Task: estimate the DFT-PBEsol result for Sr3CdF8 (Pm-3m).
Answer: formation energy -3.50 eV/atom

Experimentally, GeO2 (P42/mnm) has a band gap of 4.68 eV (rutile, 10 K, optical absorption).
Q: What does HSE06@PBE give for tetragonal GeO2?
A: The theoretical band gap is 3.70 eV.

Task: estimate the SCAN result for HgCd2SeTe2(11-20) (P3m1) (6.8 Å thick).
Answer: electron affinity 4.22 eV

Q: What does DFT (r2SCAN) give for Sn substituting for Ge in Ti3C2Ge (P63/mmc) (1 in 8)?
A: The lattice constant a is 3.095 Å, the lattice constant c is 17.93 Å, the mean distance from the doped site to its 12 nearest neighbours is 2.960 Å and the change in volume per atom is 1.067 %.

Q: What does PET-MAD-S 1.6 (machine-learned potential) give for CdSnSbBi (R3m)?
A: The elastic constant C44 is 9.11 GPa.

Task: estimate the r2SCAN+rVV10 result for a free-standing 2D crystal of epsilon-InSe (number of layers: 2) (remark: doubtful).
Answer: hole mass (harmonic mean over directions) 2.241 m_e

Task: estimate the EAM (force field) result for Ni3Co3Pd2Fe (P31m).
Answer: shear modulus (Hill average) 54.84 GPa, Young's modulus (Hill average) 147.4 GPa, highest zone-centre vibration of the computed cell 264.4 cm⁻¹ and energy of mixing from FeCoNi and PdCoNi in the P3m1 structure -13.83 meV/atom

Task: estimate the vdW-DF2 result for a sheet of B2CTe (P3m1) (1 layer) (remark: doubtful: it includes the strain energy of another functional's geometry).
Answer: formation energy 0.90 eV/atom